Computed values

Task: estimate the GFN1-xTB (tight binding) result for In3Ga2P5 (R3m).
Answer: frequency of the lowest Γ-point optical mode (negative values denote imaginary frequencies) 36.87 1/cm

Q: What does GGA-PBEsol give for Pt2Mo-type VNi2 (Immm) (at 4.5 GPa)?
A: The electronic density of states near the Fermi level (within about 0.2 eV) is 0.871 states/eV per atom and the average Fermi velocity is 3.416 10⁵ m/s.

Q: What does GFN1-xTB (tight binding) give for In5BN6 (P31m) (remark: without LO-TO splitting)?
A: The top zone-centre optical mode is 739 1/cm.

Q: What does MACE-MPA-0 (machine-learned potential) give for Ni2CuAl3 (P4mm) (uniaxial strain ∥ [001]: +1.6%)?
A: The E_strained − E_unstrained is 1.161 meV/atom and the uniaxial stress (tension positive) is 1.780 GPa.

Q: What does GGA-PBE give for CdMnTe2 (Cm) ((001) in-plane biaxial strain of -1.5%)?
A: The mean atomic volume is 33.3 A^3/atom.

Task: estimate the PET-OMat-S (machine-learned potential) result for fluorite-type MgF2.
Answer: mean atomic volume 10.4 A^3/atom
Experiment gives MgF2 (P42/mnm) a volume of 10.73 Å³/atom (diffraction).

Q: What does GGA-PBE give for Pb6SnSe7 (I4/mmm) (+2% strain along the [001] axis, no transverse cell relaxation)?
A: The calculated lowest direct bandgap is 0.213 eV.

Task: estimate the SevenNet-0 (machine-learned potential) result for GeSiO4 (P2).
Answer: mean atomic volume 13.9 A^3/atom

Q: What does PBE0@PBE give for Sr2Ca2As2O (Cmm2) (-2% biaxial strain in the (100) plane)?
A: The calculated lowest direct bandgap is 2.801 eV.

Task: estimate the r²SCAN+rVV10 result for CuZr2 (C2/m) (-2.4% biaxial strain in the (010) plane).
Answer: electronic density of states near the Fermi level (within about 0.2 eV) 0.930 states/eV per atom

Q: What does GGA-PBEsol give for CsCNS (Pnma) ((001) in-plane biaxial strain of -0.5%)?
A: The lattice parameter a is 7.892 Å, the cell length b is 6.200 Å, the unit-cell edge length c is 8.280 Å, the ρ_calc is 3.131 g/cm^3, the average nearest-neighbor distance is 1.783 Å and the shortest Cs–X distance (X in the first shell) is 3.119 Å.
Experimentally, CsCNS (Pnma) has a = 7.978, b = 6.332, c = 8.332 Å (diffraction, on the paper's own axes). Experimentally, unstrained CsCNS (orthorhombic, Pnma) has a density of 2.98 g/cm³.

Task: estimate the MACE-MPA-0 (machine-learned potential) result for Mn2Rh3Au3 (P-4m2).
Answer: elastic stiffness constant C44 76.31 GPa

Task: estimate the GGA-PBE result for HfSi2N4 (Cc) (-2.4% uniaxial strain along [100]).
Answer: effective mass of electrons 0.50 m₀

Task: estimate the MACE-MPA-0 (machine-learned potential) result for Ge2O3 (P21/c).
Answer: mean atomic volume 11.6 A^3/atom

Task: estimate the rVV10 result for SnO (Pmn21) ((010) in-plane biaxial strain of -1%).
Answer: mean atomic volume 19.3 A^3/atom
When unstrained SnO (P4/nmm) is measured, the volume is 17.48 Å³/atom (diffraction).

Q: What does PBE+U give for RbNiHfF7 (Cmcm)?
A: The formation enthalpy is -3.44 eV per atom.

Task: estimate the PW91 result for Li3Zn (Fm-3m) (keeping the Li3Au lattice).
Answer: incompressibility 29 GPa

Task: estimate the revTPSS result for MoP (P63/mmc) (initial structure: P63/mmc).
Answer: calculated bandgap energy 0.00 eV
In experiments on MoP (P-6m2), the band gap is 0 eV (a metal, no gap).

Q: What does DFT-LDA give for a sheet of SnSSe?
A: The electron affinity (EA) is 5.43 eV.

Task: estimate the TPSS result for MnCo (P-6m2).
Answer: electronic density of states near the Fermi level (within about 0.2 eV) 1.305 states/eV per atom and average Fermi velocity 3.169 10⁵ m/s

Task: estimate the WC+SOC result for TaP (P-6m2).
Answer: electronic density of states near the Fermi level (within about 0.2 eV) 0.150 states/eV per atom

Task: estimate the GGA-PBE result for a two-dimensional crystal of WS2.
Answer: lattice parameter a 3.200 Å, cell length b 5.723 Å, average nearest-neighbor distance 2.429 Å, thickness d from the bottommost to the topmost atom 3.491 Å, shortest W–X distance (X in the first shell) 2.406 Å and longest W–X distance (X = first-shell neighbor) 2.783 Å

Task: estimate the rVV10 result for ZrSi4C3Ge2 (P3m1).
Answer: mean atomic volume 15.2 A^3/atom

Task: estimate the r²SCAN result for BaCaV2O7 (Immm).
Answer: net magnetic moment μ 0.00 Bohr magnetons per atom